Calculated properties

Al2F6Rb [R-3m]
functional: HSE06 hybrid DFT
theoretical direct band gap: 4.91 eV

delafossite CuFeO2 [R-3m]
functional: r2SCANh
theoretical electronic band gap: 1.57 eV
experiment: band gap 1.5 eV (delafossite, indirect, approximate)

AgScP2Se6 [P-31c]
functional: HSEsol
theoretical direct band gap: 2.50 eV
density: 4.65 g/cc
E_hull (compound itself excluded from the hull): -53 meV per atom

Cl3LiV [P63/mmc]
functional: r2SCAN+U+rVV10
density: 1.89 g/cc
E_hull (compound itself excluded from the hull): 152 meV per atom

MnO6OsSr2 [P4/m]
functional: r2SCAN meta-GGA
remark: the magnetic order is undecided
largest local moment: 3.25 μB
magnetisation μ0M: 0.20 T
magnitude of the spin polarization at the Fermi level: 66 %
energy of the lowest non-ferromagnetic order relative to the ferromagnetic state: -14 meV per magnetic atom

Li2ZrGe2O7 [P-1]
functional: r2SCAN meta-GGA
ΔHf: -2.40 eV per atom

Cl2O4PaU [P-1]
functional: r2SCAN+rVV10
ΔHf: -3.26 eV per atom

F6MnV [R-3]
functional: r2SCAN meta-GGA
volume: 12.9 A^3/atom

Mo2O6W [P-31m]
functional: r2SCAN meta-GGA
volume: 10.8 A^3/atom

As3Ca2Cu2Li3 [P63/mmc]
functional: r2SCAN+rVV10
density: 4.25 g/cc
E_hull (compound itself excluded from the hull): 23 meV per atom
cohesive energy of the solid: 3.55 eV per atom

Co2I4Se2Zr [P-3m1]
functional: r2SCAN+rVV10
largest local moment: 2.50 μB
magnetisation μ0M: 0.00 T

AlB2C2Li3 [P3m1]
functional: r2SCAN meta-GGA
K0: 115 GPa

CuIMo2Te2 [P-6m2]
functional: r2SCAN meta-GGA
K0: 24 GPa

CaEu3Pt4 [Pmm2]
functional: DFT (PBE)
volume: 24.2 A^3/atom

BaIn2S6Sn [C2/m]
functional: DFT (PBE)
volume: 28.4 A^3/atom

AgHgO2Rb [C2/c], ISPIN = 1
functional: r2SCAN+rVV10
volume: 20.4 A^3/atom

Co2NbSi [Fm-3m]
functional: r2SCAN meta-GGA
density: 7.90 g/cc
cohesive energy of the solid: 5.50 eV per atom
density of states at the Fermi energy: 0.296 per eV per atom

CuLi4O4Zn [Pmm2]
functional: r2SCAN meta-GGA
ΔHf: -1.65 eV per atom

CN6O20Pr10Si6 [P-1]
functional: r2SCAN meta-GGA
volume: 13.7 A^3/atom

NaS2Y [R-3m]
functional: r2SCAN meta-GGA
total magnetic moment per atom: 0.00 μB/atom

BaCl4Zn [I41/a]
functional: r2SCAN+rVV10
volume: 27.4 A^3/atom
experiment: BaCl4Zn (Pbcn): volume 28.37 Å³/atom (diffraction)

BeBiCl5 [P21/c]
functional: r2SCAN+rVV10
volume: 26.1 A^3/atom

CuBS2 [P21/c]
functional: HSE06 hybrid DFT
theoretical electronic band gap: 2.22 eV
experiment: CuBS2 (I-42d): band gap 3.61 eV (powder, UV-Vis diffuse reflectance)

Ca2Ge3O8 [C2/m]
functional: HSE06 hybrid DFT
volume: 11.6 A^3/atom

As3NdSbZn4 [R3m]
functional: r2SCAN meta-GGA
density: 6.03 g/cc
density of states at the Fermi energy: 0.212 per eV per atom

Fe2RuSb3V3 [Imm2]
functional: r2SCAN+rVV10
ΔHf: -0.18 eV per atom

B2O4Sr [C2/c]
functional: r2SCAN meta-GGA
density: 3.35 g/cc
cohesive energy of the solid: 6.56 eV per atom

BaO6SrTcTi [F-43m]
functional: r2SCANh
density: 6.21 g/cc

In3AlN4 [I-42m]
functional: r2SCAN meta-GGA
theoretical direct band gap: 0.80 eV

Al2CaGa2Sr [P-6m2]
functional: r2SCAN meta-GGA
total magnetic moment per atom: 0.00 μB/atom

As2BaMnNi [P4/nmm]
functional: r2SCAN meta-GGA
largest local moment: 3.92 μB
magnetisation μ0M: 0.00 T
magnitude of the spin polarization at the Fermi level: 0.0 %
energy of the lowest non-ferromagnetic order relative to the ferromagnetic state: -437 meV per magnetic atom

MnPdAs [P21/m]
functional: r2SCAN meta-GGA
volume: 15.7 A^3/atom